Computed values

[PBEsol] Zr5Ta in P-62m, no. 189, lattice fixed to that of Ti5Ta (remark: doubtful): N(E) within ~0.2 eV of EF = 1.240 states/eV per atom
[PBEsol] ordered Ba0.75Sr0.25Cl2 in Pm-3m, no. 221: bulk modulus B = 35 GPa
[r2SCAN] Hf2FeCu in Fm-3m: lattice constant a = 6.382 Å, density = 12.17 g/cm3, mean nearest-neighbour distance = 2.763 Å
[rVV10] ZrHfS3Se in P3m1, no. 156: C13 = 11.16 GPa, C33 = 42.98 GPa, C44 = 10.11 GPa, Poisson's ratio (Voigt–Reuss–Hill average) = 0.239
[HSE12] GaAlS2Se in Cm, no. 8 (remark: without LO-TO splitting): top zone-centre optical mode = 505 cm⁻¹
[TPSS] Ni3PtN in Pm-3m, no. 221: ΔHf = 0.04 eV per atom
[r²SCAN+D3(BJ)-ATM] Al4SiO8 in C2/m, no. 12 (remark: doubtful: it includes the strain energy of another functional's geometry): ΔHf = -3.21 eV per atom
[HISS] Ni3SnN in Pm-3m, no. 221, biaxially strained by -1.5% in the (111) plane (remark: doubtful: the k-mesh, or the interpolation on it, may be too coarse): E(ε) − E(0) = -3.415 meV per atom, mean in-plane stress σ∥ (positive = tensile) = -0.104 GPa
[HSE06] lutetium oxysulphide in P-3m1, no. 164: theoretical lowest direct band-gap energy E_dir = 4.250 eV [experiment: optical gap = 4.48 eV (at an unstated temperature, by diffuse reflectance, on a powder)]
[PBEsol] Ti2CoIn in F-43m, no. 216: minimum optical phonon frequency ω_min at the Γ point (imaginary modes negative) = 158.0 cm⁻¹
[PBEsol+D3] TlCu3O2 in P2, no. 3 (remark: doubtful: it includes the strain energy of another functional's geometry): ΔHf = -0.31 eV per atom
[r2SCAN] Lu3InS6 in R3, no. 146: minimum optical phonon frequency ω_min at the Γ point (imaginary modes negative) = 69.26 cm⁻¹, mean clamped-ion dielectric constant = 6.271, isotropically averaged refractive index n(λ → ∞) = 2.504, optical birefringence (extraordinary minus ordinary) = -0.017
[MACE-MPA-0 (machine-learned potential)] Zn2HgTe3 in I212121, no. 24: mean atomic volume = 28.3 Å³ per atom
[GW (G₀W₀@HSE06)] zincblende aluminium nitride, +4.5% strain along [001], no Poisson relaxation: theoretical energy gap = 5.14 eV [experiment: unstrained AlN (zincblende, F-43m): band gap = 5.4 eV (298 K)]
[r2SCAN] Zr6ScGa2O3 in C2/m, no. 12: mean atomic volume = 16.7 Å³ per atom
[LDA] Co2AlSi2 in P-3m1, no. 164: N(E) within ~0.2 eV of EF = 0.280 states/eV per atom